Calculated properties

compound, symmetry, system, functional, remark, result, observed
Ag8 B1 Ga7 O16, "C2/m, monoclinic", -, r2SCANh, -, volume 11.4 Å³/atom, -
In1 Ti15, "P-6m2, hexagonal", spin polarization neglected, r2SCAN meta-GGA, -, formation energy -0.02 eV/atom, -
Ga1 La2 Ni1, "P2_1/m, monoclinic", -, revTPSS, -, volume 24.2 Å³/atom, -
Pt3Cd2Ga, R-3m, -, r2SCAN meta-GGA, -, shear modulus 58 GPa; Young's modulus 155 GPa, -
Zn16Ge15SiAs8P24, P1, -, r2SCANh, -, calculated band gap with spin-orbit coupling 1.82 eV; density 4.46 g/cm³; energy above competing phases 4 meV/atom, -
Ti3NbC, C2/m, -, the RPA on the volume (on r2SCAN's orbitals), -, volume by the RPA 15.01 Å³ per atom, -
Bi2 Sn1 Zn1, "I-42d, tetragonal", (001) slab, r2SCAN+rVV10, -, surface energy 0.59 J/m2, -
double perovskite NaLa2IrO6, -, -, r2SCAN meta-GGA, the magnetic order is undecided, largest atomic moment 0.85 μB; magnetisation 0.17 T; lead of parallel spins over the best other order 1 meV per magnetic atom, -
La3 O6 Sn1, "R-3, rhombohedral", Ni_i defect, "r2SCAN, against HSE06's band edges", -, "defect's donor level, below the conduction-band bottom 1.69 eV; defect's acceptor level, above the valence-band top 2.10 eV; defect's deepest level, from the nearer band edge 1.61 eV", -
Ag2 Hg1 Se4 Sn1, "Pmn2_1, orthorhombic", (120) slab, DFT (PBEsol), -, surface energy 0.17 J/m2, -
wolframite-type magnesium wolframate, -, -, an optimally tuned hybrid with spin-orbit coupling, -, calculated band gap 5.55 eV, "band gap = 4.06 eV (wolframite, monoclinic)"
Mg1 Ni3 P4 Rh3, "P-6m2, hexagonal", "(11-21) slab, spin polarization neglected", r2SCAN meta-GGA, -, surface energy 1.41 J/m2, -
calcium-ferrite-type CaGa2O4, -, Ca_i defect, the study of a defect in HSE06 (with r2SCAN's lattice and size correction), -, "defect's donor level by HSE06, below the conduction-band bottom 0.65 eV; defect's deepest level by HSE06, from the nearer band edge 0.83 eV", -
As2 Au1 Sm1, "Pnma, orthorhombic", H_i defect, r2SCAN meta-GGA, 4f moments left out, binding energy of one added H atom -0.67 eV; volume that one added H atom takes up 11.6 Å³; change of the cell's net moment with one H atom added 0.00 μB, -
Al24 Ga7 Mn1 N32, "Cm, monoclinic", -, r2SCAN meta-GGA, -, shear modulus 98 GPa; Young's modulus 254 GPa, -
Ga2O3 (gallium sesquioxide), "Ia-3, cubic", -, HSE06 hybrid DFT, -, calculated band gap 4.33 eV, Ga2O3 (C2/m): band gap = 4.8 eV (approximate)
Be1 N4 Si2 Zn1, "I-4, tetragonal", -, HSE06 hybrid DFT, -, formation energy -1.04 eV/atom, -
Hf1 Pt1 Zn1, "Pnma, orthorhombic", (110) slab, DFT (PBEsol), -, work function 4.21 eV, -
Sr2NiNbO6, I4/m, -, r2SCAN meta-GGA, -, volume 12.0 Å³/atom, -
Hf1 Mn1 Sb2, "P-3m1, trigonal", -, DFT (PBEsol), -, formation energy -0.23 eV/atom, -
chalcopyrite MgSnAs2, -, (110) slab, r2SCAN+rVV10, about 0.3 eV less on a face of like energy, semilocal electron affinity 4.33 eV; semilocal ionisation energy 5.34 eV, -
Fe1 S6 Ta2, "Cm, monoclinic", -, r2SCAN+rVV10, -, "barrier to sliding 1.64 meV/Å²; barrier to sliding, at the harder gap if there are two 1.64 meV/Å²", -
CaSeO3 (calcium selenite), "P2_1/c, monoclinic", -, r2SCAN's harmonic phonons, -, "zero-point shift of the gap at a fixed lattice, with r2SCAN's phonons -680 meV; shift of the gap at 300 K at a fixed lattice, with r2SCAN's phonons -912 meV", -
MnGeO3 (manganese metagermanate), "C2/c, monoclinic", -, r2SCAN+U, -, formation energy -2.00 eV/atom, -